hexagonal Mg<sub>3</sub>Sn (P6<sub>3</sub>/mmc, no. 194); r2SCAN meta-GGA; lattice constant a 6.288 Å; lattice constant c 5.179 Å
L10 CuNi (P4/mmm), Pd substituting for Ni, 1 in 16; DFT (PBEsol); lattice constant a 2.479 Å; lattice constant c 3.558 Å; mean distance from the doped site to its 12 nearest neighbours 2.540 Å; change in volume per atom 1.440 %
ScTaC2 (R-3m); DFT (PBE); lattice constant a 3.198 Å; lattice constant c 15.90 Å; density 8.841 g/cm³; mean distance to the nearest neighbour 2.251 Å; shortest distance between two atoms 2.229 Å
trigonal SnSi<sub>5</sub>C<sub>4</sub>Ge<sub>2</sub> (P3m1, no. 156), Ga<sub>Si</sub> (site 3 of 5), x_Ga = 20%; DFT (PBE); lattice constant a 3.421 Å; lattice constant c 17.68 Å; mean distance from the doped site to its 4 nearest neighbours 2.084 Å
InGaO3 (R-3); DFT (PBEsol); lattice constant a 5.242 Å; lattice constant c 14.12 Å
KCaCO3F (P-6m2), Rb substituting for K, 1 in 4; DFT (PBE); lattice constant a 5.175 Å; lattice constant c 4.530 Å; mean distance from the doped site to its 9 nearest neighbours 2.923 Å; change in volume per atom 1.169 %
cubic Hf<sub>3</sub>TiN<sub>4</sub> (Pm-3m, no. 221), vanadium incorporated on the titanium sublattice, site fraction 1/4; DFT (PBE); lattice constant a 4.485 Å; mean distance from the doped site to its 6 nearest neighbours 2.241 Å; change in volume per atom -0.049 %
rhombohedral La<sub>2</sub>GaAlO<sub>6</sub> (R-3, no. 148), Pb<sub>Ga</sub>, site fraction 1/4; DFT (PBE); lattice constant a 5.596 Å; lattice constant c 13.52 Å; mean distance from the doped site to its 6 nearest neighbours 2.263 Å; change in volume per atom 4.825 %
tetragonal Ni<sub>2</sub>NH (P-4m2, no. 115); DFT (PBEsol); lattice constant a 2.621 Å; lattice constant c 4.690 Å
monoclinic ZrTiSi<sub>2</sub> (P2<sub>1</sub>/m, no. 11), Al<sub>Si</sub> (next to 2 Si, 3 Ti and 4 Zr), x_Al = 6.25%; r2SCAN meta-GGA; lattice constant a 5.187 Å; lattice constant b 3.720 Å; lattice constant c 6.810 Å; mean distance from the doped site to its 9 nearest neighbours 2.692 Å; change in volume per atom 0.800 %
monoclinic MnZnCl<sub>4</sub> (C2/m, no. 12); rVV10; lattice constant a 11.72 Å; lattice constant b 3.648 Å; lattice constant c 6.336 Å; density 3.267 g/cm³; mean distance to the nearest neighbour 2.513 Å; β of the conventional cell 100.4 °
tetragonal zirconium trialuminide, Ga<sub>Al</sub> (site 2 of 3), x_Ga = 16.7%; r2SCAN meta-GGA; lattice constant a 3.988 Å; lattice constant c 17.23 Å; mean distance from the doped site to its 12 nearest neighbours 2.927 Å; change in volume per atom -0.426 %
trigonal PbSiC<sub>2</sub> (P3m1, no. 156), N<sub>C</sub> (next to 1 Si), x_N = 25%; DFT (PBE); lattice constant a 3.298 Å; lattice constant c 13.00 Å; mean distance from the doped site to its nearest neighbour 1.737 Å; change in volume per atom 6.220 %
R8 silicon (R-3, no. 148); DFT (PBE); lattice constant a 9.454 Å; lattice constant c 5.669 Å; density 2.551 g/cm³; mean distance to the nearest neighbour 2.370 Å; shortest distance between two atoms other than H 2.366 Å [measured: Si (cubic, Fd-3m): density 2300 kg/m³]
Ge3Si3N8 (Pm); DFT (PBEsol); lattice constant a 7.813 Å; lattice constant b 2.994 Å; lattice constant c 7.845 Å
Hg2ZnTe3 (P1), Sb substituting for Te (site 5 of 6), 1 in 12; r2SCAN meta-GGA; lattice constant a 4.473 Å; lattice constant b 7.889 Å; lattice constant c 11.99 Å; mean distance from the doped site to its 4 nearest neighbours 2.694 Å; change in volume per atom -0.584 %
GaAlO3 (R3c); DFT-LDA; lattice constant a 4.850 Å; lattice constant c 13.09 Å; density 5.408 g/cm³; mean distance to the nearest neighbour 1.870 Å; shortest distance between two atoms 1.862 Å
TiSSe (P3m1); PBE+D3(BJ); lattice constant a 3.417 Å; lattice constant c 5.723 Å; density 4.559 g/cm³; mean distance to the nearest neighbour 2.451 Å; mean spacing of the layers 5.723 Å
trigonal HfZr<sub>2</sub>S<sub>5</sub>Se (P3m1, no. 156), As<sub>Se</sub>, site fraction 1/4; PBE+D3(BJ); lattice constant a 3.629 Å; mean distance from the doped site to its 3 nearest neighbours 2.729 Å; change in volume per atom -0.668 %
tetragonal Sr<sub>2</sub>HfSnO<sub>6</sub> (I4/m, no. 87), Sb<sub>Sn</sub>, site fraction 1/4; DFT (PBE); lattice constant a 5.782 Å; lattice constant c 8.338 Å; mean distance from the doped site to its 6 nearest neighbours 2.126 Å; change in volume per atom 0.886 %
monoclinic FeTi<sub>2</sub>S<sub>2</sub>Se<sub>2</sub> (C2/m, no. 12); DFT (PBEsol); lattice constant a 12.42 Å; lattice constant b 3.369 Å; lattice constant c 5.819 Å; density 5.661 g/cm³; mean distance to the nearest neighbour 2.350 Å; β of the conventional cell 115.8 °
orthorhombic NaGe<sub>3</sub>P<sub>3</sub> (Pmc2<sub>1</sub>, no. 26); DFT (PBE); lattice constant a 3.670 Å; lattice constant b 8.499 Å; lattice constant c 10.54 Å [measured: a = 3.628, b = 8.407, c = 10.332 Å (93 K, diffraction, on the paper's own axes)]
rhombohedral alite (tricalcium silicate); DFT (PBEsol); lattice constant a 7.091 Å; lattice constant c 25.06 Å [measured: a = 7.15, c = 25.56 Å (hatrurite)]
orthorhombic Zr<sub>2</sub>Ti<sub>2</sub>CrN<sub>5</sub> (Immm, no. 71); DFT (PBEsol); lattice constant a 3.076 Å; lattice constant b 4.365 Å; lattice constant c 15.34 Å; density 6.451 g/cm³; mean distance to the nearest neighbour 2.132 Å; shortest distance between two atoms 2.083 Å
fergusonite yttrium niobate, Ta<sub>Nb</sub>, site fraction 1/4; r2SCAN meta-GGA; lattice constant a 7.050 Å; lattice constant b 10.98 Å; lattice constant c 5.082 Å; mean distance from the doped site to its 4 nearest neighbours 1.900 Å; change in volume per atom -0.072 %
tetragonal Ba<sub>2</sub>HfZrS<sub>6</sub> (P4/mmm, no. 123); DFT (PBE); lattice constant a 7.112 Å; lattice constant c 5.029 Å; density 4.810 g/cm³; mean distance to the nearest neighbour 2.719 Å; mean distance from S to its 2 nearest neighbours 2.514 Å
B2 LiPd; DFT (PBEsol); lattice constant a 2.939 Å [measured: a = 2.977 Å (diffraction)]
Bi2Ti4O11 (C2/m); DFT (PBE); lattice constant a 14.93 Å; lattice constant b 3.791 Å; lattice constant c 10.32 Å
hexagonal lithium chloride (LiCl) (P6<sub>3</sub>mc, no. 186); DFT (PBE); lattice constant a 3.933 Å; lattice constant c 6.284 Å; density 1.672 g/cm³; mean distance to the nearest neighbour 2.390 Å; shortest distance between two atoms 2.390 Å [measured: LiCl (Fm-3m): density 2.1 g/cm³ (298 K); LiCl (P63mc): a = 3.852, c = 6.118 Å (film, 223 K, powder X-ray diffraction)]
tetragonal Hf<sub>4</sub>CN<sub>2</sub> (I4/mmm, no. 139), B<sub>N</sub>, site fraction 1/10; r2SCAN meta-GGA; lattice constant a 4.553 Å; lattice constant c 9.263 Å; mean distance from the doped site to its 6 nearest neighbours 2.319 Å; change in volume per atom 1.174 %
diamond cubic tin, Ga<sub>Sn</sub>, site fraction 1/32; DFT (PBEsol); lattice constant a 6.504 Å; mean distance from the doped site to its 4 nearest neighbours 2.650 Å; change in volume per atom -1.516 %
Co3Sn2S2 (R-3m), Sb substituting for Sn (8-fold site), 12.5% Sb; DFT (PBE); lattice constant a 5.399 Å; lattice constant c 13.12 Å; mean distance from the doped site to its 8 nearest neighbours 2.733 Å; change in volume per atom 0.071 %